Within HSE06 hybrid DFT, AgIn2Cl7 (space group R-3m, #166) is found to have a calculated minimum direct band gap of 1.829 eV.

Within HSE06 hybrid DFT, Sr2Pd3ZnGe4 (space group P-4m2) is found to have a calculated band gap of 0.00 eV.

When unstrained TaGe2 (P6222) is measured, the volume is 15.79 Å³/atom (diffraction). tantalum digermanide (space group Pnma, #62) ([100] axis strained uniaxially by +1%) was studied in PET-OMAD-S (machine-learned potential), where its average volume per atom equals 16.6 Å³/atom.

In experiments on URu2Si2 (I4/mmm), the volume is 16.30 Å³/atom (diffraction). URu2Si2 (space group I4/mmm) was studied in MACE-MPA-0 (machine-learned potential) (remark: not the ground state), where its average volume per atom equals 16.6 Å³/atom.

K2HgSiTe4 (space group I-42m, #121) ([001] axis strained uniaxially by +0.75%) was studied in PET-MAD-S 1.6 (machine-learned potential), where its average volume per atom equals 33.5 Å³/atom.

Sn4H8N2S2 (space group C2/c, #15) ((001) in-plane biaxial strain of -2%) was studied in rVV10, where its average volume per atom equals 15.9 Å³/atom.

Within MACE-MPA-0 (machine-learned potential), LiCa5Hg5Sn (space group Imm2, #44) is found to have a lowest zone-center optical phonon frequency (negative if imaginary) of 28.41 cm^-1.

Within HSE06 hybrid DFT, Cs2Na2Mg4Sb3As (space group I4mm, #107) is found to have a formation energy of -0.64 eV atom⁻¹.

Within GGA-PBEsol, Cr3Rh13 (space group Amm2) (at 16 GPa) (remark: doubtful) is found to have an electronic DOS in a window of about ±0.4 eV centered on the Fermi energy of 1.111 states/eV per atom, a spin polarization P close to the Fermi level of -0.01 % and a highest spin magnetic moment among all atomic sites of 0.701 Bohr magnetons.

Within r2SCAN meta-GGA, CaAgBi (space group P-6m2, #187) is found to have an average volume per atom of 27.5 Å³/atom.

Al4Ti3O12 (space group R-3, #148) was studied in GGA-PBEsol (remark: doubtful), where its effective mass of electrons equals 2.00 m0.

Within SCAN+rVV10, Cs2TiF2Br4 (space group C2/m, #12) is found to have a calculated minimum direct band gap of 1.987 eV.

Within GGA-PBEsol, TaV5O12 (space group C2/m, #12) is found to have an average volume per atom of 10.1 Å³/atom.

Within optB88-vdW, palladium monogermanide (space group P6_3/mmc, #194) is found to have an electronic DOS in a window of about ±0.2 eV centered on the Fermi energy of 0.428 states/eV per atom, a mean Fermi velocity ⟨vF⟩ of 8.007 10⁵ m/s, a Voigt–Reuss–Hill shear modulus of 24.66 GPa, an E_Hill of 68.88 GPa, a ΔE (vs. Pnma phase) of 71.40 meV atom⁻¹ and a Hill-averaged Poisson ratio of 0.397.

When Cl (Cmce) is measured, the volume is 27.89 Å³/atom (55 K, diffraction). Within r2SCAN+D3(BJ), elemental chlorine (space group Cmce, #64) (remark: doubtful) is found to have an average volume per atom of 26.0 Å³/atom.

Within WC, ScMnC2 (space group P4/nmm, #129) is found to have an average volume per atom of 10.1 Å³/atom.

Within GGA-PBEsol, CoAg3Cu4 (space group Pmm2, #25) is found to have a mass per unit volume of 9.934 g/cm3, a mean nearest-neighbor separation of 2.595 angstrom, a unit cell dimension a of 3.727 angstrom, a cell length b of 3.805 angstrom, a c of 7.505 angstrom and a ⟨d⟩ from the Co site to its 12 NNs of 2.649 angstrom.

Within DFT-LDA, C6H9FO4 (space group P2_12_12_1, #19) (4 GPa) is found to have a calculated band gap of 3.90 eV.

Ca2PbCl6 (space group P-31m, #162) was studied in PBEsol+D3(BJ), where its mh* (harmonic average over directions) equals 0.917 m0, its Voigt–Reuss–Hill shear modulus equals 10.76 GPa, its E_Hill equals 28.10 GPa, its elastic stiffness c11 equals 50.81 GPa and its elastic stiffness c12 equals 16.86 GPa.

ZrSnSe2Te2 (space group P-3m1) was studied in r2SCAN+rVV10, where its electronic DOS in a window of about ±0.4 eV centered on the Fermi energy equals 0.209 states/eV per atom.

HfPdCoGa (space group F-43m, #216) was studied in PBEsol+SOC, where its electronic DOS in a window of about ±0.2 eV centered on the Fermi energy equals 0.756 states/eV per atom, its highest spin magnetic moment among all atomic sites equals 0.403 Bohr magnetons and its max. abs. orbital moment on a single atom equals 0.027 Bohr magnetons.

In3Al3Se2Te4 (space group Cm) (+0.5% biaxial strain in the (001) plane) was studied in rev-vdW-DF2, where its average volume per atom equals 32.2 Å³/atom.

Within HSE03, Ti4IrNi3 (space group R-3m, #166) ((0001) in-plane biaxial strain of -1.6%) is found to have a calculated band gap of 0.00 eV.

Within r2SCAN+rVV10, Fe6NO (space group R-3, #148) is found to have an electronic DOS in a window of about ±0.2 eV centered on the Fermi energy of 0.524 states/eV per atom, a spin polarization P close to the Fermi level of -50.43 % and a highest spin magnetic moment among all atomic sites of 2.924 Bohr magnetons.